Crystal  Symmetry  Case  Functional  Remark  Atomic volume [Å³/atom]  lab value
PbTiO$_3$  P2$_1$/m  +3% equibiaxial strain in (100)  r²SCAN  -  15.8  unstrained PbTiO3 (P4mm): volume 12.62 Å³/atom (298 K, diffraction)
Ta2NbWRu2  No. 65  at 20 gigapascals  HSEsol  -  14.7  -
Sr$_2$Ga$_2$Al$_2$TeS$_7$  Cm  -  PET-MAD-S 1.6 (machine-learned potential)  -  24.8  -
LaCo$_2$SiAs  I4mm  -  PBEsol  -  16.0  -
SnPb$_3$S$_3$Se  Pmmm  -  HSEsol  -  25.9  -
TaS$_2$H  R3m  -  r2SCAN+D3(BJ)  -  15.0  -
PtAg  Pmmn  -  AM05  -  15.7  -
GaAl$_2$PSb$_2$  P3m1  -  MS-B86bl  -  26.9  -
V$_4$Ni  C2/m  -  r2SCAN+rVV10  -  12.5  -
MgZn$_4$Te$_2$Se$_3$  Cm  -  r²SCAN  -  25.7  -
Ta$_3$WN$_4$  P$\bar{6}$m2  -  PBEsol  -  10.5  -
HfZrO4  Cmmm  -  MS-B86bl  -  12.8  -
TaMo$_5$  P$\bar{1}$  -  EAM (force field)  -  15.9  -
CuInSe2  P3m1  -  r²SCAN  -  24.6  CuInSe2 (I-42d): volume 24.26 Å³/atom (diffraction)
VTe$_2$  P$\bar{3}$m1  -  LDA  doubtful  22.9  VTe2 (C2/m): volume 24.47 Å³/atom (diffraction)
Rb$_4$AuI$_3$  Cmmm  at a pressure of 2 GPa  r²SCAN  -  42.7  -
V$_4$WCr  P4/mmm  -  r²SCAN  -  13.3  -
In$_4$NAs$_3$  Amm2  -2.25% equibiaxial strain in (001)  HSEsol  -  23.6  -
GeS2  Pna21  -  PBEsol  -  23.2  GeS2 (I-42d): volume 22.88 Å³/atom (diffraction)
V$_2$Al  Cmcm  -  r²SCAN  -  13.8  -
BaCaTiSe4  P4/nbm  -  r²SCAN  -  35.1  -
Ba2LaSbO6  R-3  -  LDA  -  15.5  -
ordered Sc$_{0.5}$In$_{0.5}$N  R$\bar{3}$m  -  PET-OMAD-S (machine-learned potential)  -  11.8  -
AuPd  P$\bar{6}$m2  -  EAM (force field)  -  15.9  -
CaZn$_2$In  P4/mmm  -  PET-OMAD-S (machine-learned potential)  -  20.8  -
TlSnGaF$_6$  P3  -  PET-MAD-S 1.6 (machine-learned potential)  -  16.6  -
BaCa$_3$SbTe$_2$Cl  Immm  -  mBEEF  -  35.4  -
Be$_2$SnZn$_2$Te$_5$  Imm2  -  PBEsol  -  27.3  -
PdCd  Pnma  -  LDA  -  16.0  PdCd (P4/mmm): volume 16.64 Å³/atom (diffraction)
YBi$_3$O$_2$S$_4$  Cm  -  LDA  -  20.3  -
LaErIr2Al  C2  -  PBEsol  -  20.6  -
Y$_4$Al$_3$GaO$_{12}$  P$\bar{1}$  -  LDA  -  10.1  -